Within PBEsol, Y2SnSiO7 (Cm) (on the lattice of Y2GeSiO7) is found to have a hole eff. mass (directional harmonic avg.) of 3.713 m0.
LaCuCoGe2 (lanthanum copper cobalt germanide) (#119) was studied in LDA, where its average DOS within approximately ±0.2 eV of the Fermi level equals 0.769 states/eV per atom, its spin polarization ratio near the Fermi energy equals -30.74 % and its highest spin magnetic moment among all atomic sites equals 0.669 μ_B.
Experimentally, InN (P63mc) has a volume of 15.39 Å³/atom (diffraction). w-indium nitride was studied in PBE+D3(BJ), where its cell volume per atom equals 15.8 Å^3/atom.
Within PBE, IrOS (Cmmm) is found to have an average DOS within approximately ±0.2 eV of the Fermi level of 0.574 states/eV per atom.
Within LDA (VWN), Mo2SSe2Te (#156) (P3m1 ordering, 31% unlike pairs) is found to have a theoretical bandgap energy of 0.35 eV.
Within PBEsol, spinel CdIn2O4 (Fd-3m) is found to have a lowest q = 0 optical phonon frequency ν_opt (minus sign if imaginary) of 81.41 cm⁻¹ and a Δn (n_e − n_o) of 0.000.
molybdenum mononitride (#189) was studied in TPSS, where its average DOS within approximately ±0.2 eV of the Fermi level equals 0.815 states/eV per atom.
MgFe11O16 (magnesium iron oxide) (#25) was studied in PBE+U, where its highest spin magnetic moment among all atomic sites equals 4.300 μ_B.
Within rev-vdW-DF2, Ge2Sb4Se3Te5 (#160) is found to have a lattice constant a of 4.189 angstrom, a unit-cell edge length c of 80.51 angstrom, a density of 6.138 g/cc and a mean nearest-neighbor separation of 2.919 angstrom.
WMo7N8 (tungsten molybdenum nitride) (#8) (+3% equibiaxial strain in (010)) was studied in r2SCAN, where its lattice constant a equals 10.35 angstrom, its lattice parameter b equals 5.635 angstrom, its unit-cell edge length c equals 5.803 angstrom, its density equals 9.499 g/cc, its mean nearest-neighbor separation equals 2.180 angstrom and its shortest Mo–neighbor distance in the first coordination shell equals 2.149 angstrom.
Within HSE06@PBE, Ga3PAs2 (#156) (P3m1 ordering, 33% unlike pairs) is found to have a theoretical bandgap energy of 1.45 eV.
Ge2Sn3Si3 (R3m) was studied in PBE, where its cell volume per atom equals 27.1 Å^3/atom.
Mo4S3Se5 (Pm) (+0.5% uniaxial strain along [100]) was studied in PBE+D3(BJ), where its theoretical bandgap energy equals 0.73 eV.
L12 LaTl3 was studied in PBE (remark: doubtful), where its average DOS within approximately ±0.2 eV of the Fermi level equals 0.515 states/eV per atom and its average Fermi velocity equals 5.788 10⁵ m/s.
AuCuV2Te4 (gold copper vanadium telluride) (#187) was studied in PBE, where its cell volume per atom equals 28.0 Å^3/atom.
A sheet of Mn4Se3Te (+1.5% uniaxial strain along the shortest lattice vector) was studied in WC (remark: doubtful), where its E_vac − E_F equals 4.07 eV.
In the lab, TiO2 (anatase, I41/amd) at ambient pressure shows a smallest direct gap of 3.5 eV. Within PBEsol, titanium dioxide (#137) (at 8 GPa) is found to have a theoretical minimum vertical band gap of 2.420 eV.
Within LDA, NbMoReWS8 (#25) is found to have an average DOS within approximately ±0.4 eV of the Fermi level of 0.358 states/eV per atom.
Li2PdH4 (lithium palladium hydride) (#139) (+1.5% equibiaxial strain in (001)) was studied in PBE, where its cell volume per atom equals 9.7 Å^3/atom.
Within MACE-MPA-0 (machine-learned potential), LiAlC2O6 (#148) is found to have a cell volume per atom of 9.0 Å^3/atom.
HfGe3O8 (P-42m) was studied in HSE06, where its theoretical minimum vertical band gap equals 3.564 eV.
InCuOTe (#25) (at 1 GPa) was studied in PBEsol, where its lattice constant a equals 3.813 angstrom, its lattice parameter b equals 3.992 angstrom, its unit-cell edge length c equals 5.281 angstrom, its density equals 6.650 g/cc, its mean nearest-neighbor separation equals 2.226 angstrom and its shortest Te–neighbor distance in the first coordination shell equals 2.522 angstrom.
A sheet of BiPTa2O4S4 was studied in WC (remark: doubtful), where its electron affinity χ equals 4.01 eV.
Within LDA, BiTaSe4 (I41/a) (remark: doubtful: it includes the strain energy of another functional's geometry) is found to have a formation energy per atom of -0.28 eV per atom.
the Ru-Ni-Al compound RuNi2Al6 (#164) was studied in PBEsol, where its average DOS within approximately ±0.2 eV of the Fermi level equals 0.494 states/eV per atom.
YScAlN3 (yttrium scandium aluminum nitride) (#156) was studied in PBEsol (remark: without LO-TO splitting), where its highest Γ-point phonon frequency equals 659 cm⁻¹.
Within MACE-MPA-0 (machine-learned potential), Hf3TiC2N2 (#99) is found to have a cell volume per atom of 11.6 Å^3/atom.
In4AlBN6 (#156) (at 8 GPa) was studied in PBEsol, where its cell volume per atom equals 12.5 Å^3/atom.
Within PBE+D3(BJ), GaBP2 (#156) (+1.6% equibiaxial strain in (0001)) is found to have a lowest q = 0 optical phonon frequency ν_opt (minus sign if imaginary) of 112.6 cm⁻¹.
Within SevenNet-l3i5 (machine-learned potential), cadmium metastannate (#155) (remark: without LO-TO splitting) is found to have a highest Γ-point phonon frequency of 599 cm⁻¹.
In8Te2Se3S3 (#156) was studied in HSEsol, where its theoretical bandgap energy equals 0.83 eV.
VTa2NbC4 (Pmm2) (-1.5% uniaxial strain along [100]) was studied in r2SCAN+rVV10, where its total energy per atom referenced to zero strain equals 4.003 meV per atom and its uniaxial normal stress (compression negative) equals -7.634 GPa.